## CaBiO2I (100) surface (I4mm, tetragonal), t_film = 8.0 Å
optB86b-vdW results
remark: doubtful: it includes the strain energy of another functional's geometry
surface energy: 0.71 J m-2

## SnGe4S3Te2 (R3m)
PET-OMAD-S (machine-learned potential) results
G_Hill: 18.16 GPa
Young's modulus (Voigt–Reuss–Hill average): 47.73 GPa
elastic stiffness constant C11: 90.93 GPa
elastic stiffness constant C12: 27.00 GPa
elastic stiffness constant C13: 31.06 GPa
elastic stiffness constant C33: 45.13 GPa

## Mg3Zn3S4Te2 (P3m1, trigonal), neutral missing Te atom (next to 4 Mg), 36-atom simulation cell
HSE12s results
calculated largest energy gap near the Fermi level: 1.100 eV
calculated electronic gap between occupied and empty levels: 1.100 eV

## CaNiN (P42/mmc), B substituting for N, 1 in 8
PET-MAD-S 1.6 (machine-learned potential) results
energy of substitution: 2.82 eV

## ScHf2Zn9, (100) film, about 8 Å thick (on the ordered crystal's own axes), with Hg for the outermost Zn
HISS results
calculated band-gap energy: 0.00 eV

## ordered Cs0.4Li0.6Br (010) surface (C2/m, monoclinic), t_film = 6.5 Å
SOGGA results
remark: doubtful: it includes the strain energy of another functional's geometry
surface energy: 0.18 J m-2

## Al2O3 (P63/mmc), (10-10) surface, 7.8 Å film
HSE06 hybrid DFT results
calculated band-gap energy: 4.46 eV
experiment: bulk Al2O3 (corundum (alpha), R-3c): optical gap = 8.8 eV (300 K, optical spectroscopy)

## MoSi7C8 (P3m1), In substituting for Si (site 4 of 7), 14.3% In
r2SCAN+rVV10 results
density of states within about 0.4 eV of the Fermi energy: 0.160 states/eV per atom

## 4Hb-TaS2, nanosheet, number of layers: 1
r2SCAN meta-GGA results
calculated band-gap energy: 0.00 eV

## Pb4SnS4Se (C2/m, monoclinic), neutral antisite Sn on the Pb sublattice (next to 6 S), 30-atom supercell, referenced to the pure elements
SCAN+rVV10 results
remark: doubtful: it includes the strain energy of another functional's geometry
ΔEf: 0.29 eV

## PbTi3O7 (P2_1/m, monoclinic)
r2SCAN meta-GGA results
cell volume per atom: 12.2 Å³ per atom

## Hf2Ga2Al (Fdd2, orthorhombic)
GGA-PBEsol results
Debye temperature derived from elastic moduli: 353.3 K

## SrAuBi (F-43m, cubic)
SevenNet-l3i5 (machine-learned potential) results
G_Hill: 4.01 GPa
Young's modulus (Voigt–Reuss–Hill average): 11.70 GPa
elastic stiffness constant C11: 62.23 GPa
elastic stiffness constant C12: 38.07 GPa
elastic stiffness constant C44: 1.49 GPa
Poisson's ratio (Voigt–Reuss–Hill average): 0.458

## ZnInAsTe (11-20) surface (R3m, rhombohedral), t_film = 6.4 Å
PET-OMat-S (machine-learned potential) results
surface energy: 0.38 J m-2

## MgIrGe (P4/nmm), (100) surface, 6.1 Å film
HSE06 hybrid DFT results
calculated band-gap energy: 0.00 eV

## MgCdZnS3 (Imm2)
PET-OMat-S (machine-learned potential) results
G_Hill: 22.75 GPa
Young's modulus (Voigt–Reuss–Hill average): 60.39 GPa
Poisson's ratio (Voigt–Reuss–Hill average): 0.327
polycrystalline longitudinal sound velocity: 4.975 km s⁻¹
transverse wave speed cT in a polycrystalline solid: 2.521 km s⁻¹
Debye temperature derived from elastic moduli: 295.6 K